Simulation summary

[HSE06] GaCuTeS [No. 9]: mean distance from S to its 4 nearest neighbours = 2.331 Å, mean distance from Te to its 4 nearest neighbours = 2.609 Å
[BEEF-vdW] BeCd₃S₂Te₂ [No. 160]: energy of formation = -0.52 eV/atom
[PBEsol] Ru₂B₃ [No. 194]: energy of formation = -0.37 eV/atom
[r2SCAN] Lu₃O₄Br [No. 123]: density = 8.548 g/cm³, mean distance to the nearest neighbour = 2.311 Å, lattice constant a = 3.828 Å, lattice constant c = 8.864 Å, mean distance from the Lu site to its first shell of neighbours = 2.226 Å
[HSE06] YAuIn [P-62m]: volume = 22.9 Å³/atom; vs measured: volume 22.24 Å³/atom (diffraction)
[HSE06] GaTa₂B [No. 160], in the unit cell of Ta₂GaC: density of states within about 0.2 eV of the Fermi level = 0.232 states/eV per atom, mean Fermi velocity = 6.185 10⁵ m/s
[SevenNet-0 (machine-learned potential)] ScV2Al4 [I4/mmm]: lowest optical phonon at the zone centre (negative if imaginary) = 95.37 cm⁻¹
[MACE-MPA-0 (machine-learned potential)] AgSrGe₃ [No. 107]: shear modulus (Hill average) = 13.63 GPa, Young's modulus (Hill average) = 37.74 GPa, elastic constant C11 = 64.47 GPa, elastic constant C12 = 49.33 GPa, elastic constant C13 = 46.88 GPa, elastic constant C33 = 77.28 GPa
[LDA] CoRhYP₂ [No. 119], in the unit cell of CaRhCoP₂: calculated band gap = 0.00 eV
[BEEF-vdW] V₃TaC₄ [No. 221]: longitudinal speed of sound in a polycrystal = 8.477 km/s, transverse speed of sound in a polycrystal = 5.110 km/s, elastic Debye temperature = 789.1 K
[AM05] RhMgN [No. 131]: volume = 13.1 Å³/atom
[r2SCAN] hexagonal InSc₃: volume = 23.2 Å³/atom; vs measured: volume 23.13 Å³/atom (diffraction)
[r2SCAN] V₄CP₂N [No. 164]: resistivity from phonons at 300 K (in the basal plane) = 40.33 μΩ cm, resistivity from phonons at 300 K (along c) = 38.88 μΩ cm, electron-phonon coupling constant λ = 0.695, electrons' mean free path at 300 K = 3.014 nm
[PET-OMAD-S+D3(BJ) (machine-learned potential)] YZnPS [R-3m]: lowest optical phonon at the zone centre (negative if imaginary) = 47.97 cm⁻¹
[PET-OMat-S (machine-learned potential)] AlInO₃ [No. 160] (remark: without LO-TO splitting): top optical phonon = 634 cm-1
[PET-OMat-S (machine-learned potential)] Al₃Ga₂InP₆ [No. 156]: elastic constant C44 = 36.53 GPa, Poisson's ratio (Hill average) = 0.257, Vickers hardness (empirical estimate) = 6.521 GPa, longitudinal speed of sound in a polycrystal = 6.310 km/s, transverse speed of sound in a polycrystal = 3.609 km/s, elastic Debye temperature = 427.7 K
[Stillinger-Weber (force field)] HgCd₃Se₃Te [No. 8]: volume = 29.2 Å³/atom
[GFN1-xTB (tight binding)] MoTiS₄ [No. 160] (remark: doubtful: it relaxed to a cell whose proportions differ from the given one's by over 8%): volume = 17.5 Å³/atom
[r²SCAN+D3(BJ)] Zr₂SSe₂Te [No. 156], in the unit cell of Sn₂SSe₂Te: lowest optical phonon at the zone centre (negative if imaginary) = 21.62 cm⁻¹
[HSE06] BiCu₂LiS₄ [No. 121], +0.75% equibiaxial strain in (001) (remark: doubtful): calculated smallest direct gap = 0.252 eV
[optB88-vdW] PbSnSi₂O₈ [No. 65]: calculated band gap = 0.73 eV
[PBEsol] AlNbO4 [Cmmm]: lowest optical phonon at the zone centre (negative if imaginary) = -50.03 cm⁻¹
[MS1] Ga₃InAs₃Sb [No. 156]: volume = 26.0 Å³/atom
[HSE06+D3] LaHBrI [No. 160], at 1 gigapascals: lattice constant a = 4.122 Å, lattice constant c = 21.87 Å, density = 5.366 g/cm³, mean distance to the nearest neighbour = 2.753 Å, shortest distance from La to its first shell of neighbours = 2.380 Å, longest distance from La to its first shell of neighbours = 2.380 Å